First-principles data

According to HISS, NbSn2 (space group I4/mmm, tetragonal) has a theoretical band gap of 0.00 eV. As measured, NbSn2 (Fddd) has a band gap of 0 eV (a metal, no gap).

According to r²SCAN50, CsGaSe2 (space group C2/c, monoclinic) (at 0.5 GPa) has a theoretical band gap of 6.02 eV.

According to DD-RSH-CAM, In2P2S2TeSe5 (space group P1, triclinic) has a theoretical band gap of 2.57 eV.

At the hybrid DFT (HSE06) level, CdS (space group R3m, rhombohedral) (+1.5% biaxial strain in the (0001) plane) shows a theoretical band gap of 2.10 eV. As measured, unstrained CdS (P63mc) has a band gap of 2.42 eV (bulk).

At the v2-sregTM level, Al3GaN4 (space group Pm-3m, cubic) shows a theoretical band gap of 2.26 eV. Measurements on Al0.75Ga0.25N (alloy, wurtzite, P63mc) find a band gap of 5.25 eV (film, 300 K, deep-UV photoluminescence).

According to DFT (r2SCAN), YTlSe2 (space group R-3m) has a theoretical band gap of 1.58 eV.

According to hybrid DFT (HSE06), ScPt2Zn (space group P4/mmm, tetragonal) has a theoretical band gap of 0.00 eV.

At the HSEsol level, In4B2N4AsP (space group Cm, monoclinic) (on the lattice of Ga4B2N4AsP) shows a theoretical band gap of 1.01 eV.

At the hybrid DFT (HSE06) level, CaAuGaAl2 (space group I4mm) shows a theoretical band gap of 0.00 eV.

According to HISS, Al7P6Sb (space group R3m, rhombohedral) has a theoretical band gap of 0.60 eV.

According to GW (G0W0@HSE06), Ga4SnAs2Se (space group I-42m, tetragonal) has a theoretical band gap of 1.11 eV.

According to WC+SOC, KScSe2 (space group R-3m, rhombohedral) (on the lattice of KScS2) has a theoretical band gap of 0.84 eV.